First-principles data

P1 Ru1 Sc1 (space group P6̄2m, hexagonal), neutral scandium antisite on the ruthenium site (ScRu), 27-atom cell, from the pure elements / PBE (remark: doubtful: it includes the strain energy of another functional's geometry) / defect formation energy: 0.86 eV
KI (space group Pm-3m) / PBE / calculated band gap: 3.24 eV [experimental value: KI (rocksalt, Fm-3m): band gap 6.2 eV]
Zr2GeSiO8 (space group I-4), neutral O vacancy (next to 1 Si), 24-atom cell / PBE / calculated widest gap near the Fermi level: 2.145 eV / calculated gap between filled and empty levels: 2.145 eV
Ca1 Mn1 Si1(100) surface (space group P4/nmm, tetragonal), 9.8 Å film / PBE+D2 / net moment: 0.76 μB per atom
ordered Al₀.₅Ga₀.₅As(100) surface (space group P4̄m2, tetragonal), 10.2 Å film / PBE / ionization potential: 5.12 eV
ordered WSe₁.₇₅Te₀.₂₅ (space group Pm, monoclinic) / PBE+D3(BJ) / energy of formation: -0.48 eV per atom
ordered Zr₀.₅Ti₀.₅N (space group P4/mmm, tetragonal), oxygen replacing nitrogen (ON) (next to 4 Ti and 2 Zr), 6.25% O / PBE / density of states within about 0.4 eV of the Fermi level: 0.409 states/eV per atom
Co4 Pd3 (space group C2/m, monoclinic), copper replacing palladium (CuPd) (site 2 of 2), 16.7% Cu / PBEsol (remark: doubtful: the average over energy may be far from the value at the Fermi level itself, and can even change the other way) / density of states within about 0.4 eV of the Fermi level: 0.985 states/eV per atom / spin polarisation near the Fermi level: -61.75 %
Lu1 Nb1 O4(001) surface (space group P2₁, monoclinic), 16.0 Å film / LAK / calculated band gap: 2.88 eV
Ge2 Ni6 P1(101̄0) surface (space group P6̄2m, hexagonal), 15.9 Å film / PBEsol / density of states within about 0.2 eV of the Fermi level: 0.362 states/eV per atom
In5GaAs3Sb3 (space group Pm), neutral As-on-Sb antisite (site 1 of 3), 24-atom cell, from the pure elements / PBEsol / defect formation energy: -0.27 eV
Fe2 Si1(001) surface (space group I4/mmm, tetragonal), 4.4 Å film / WC / net moment: 1.33 μB per atom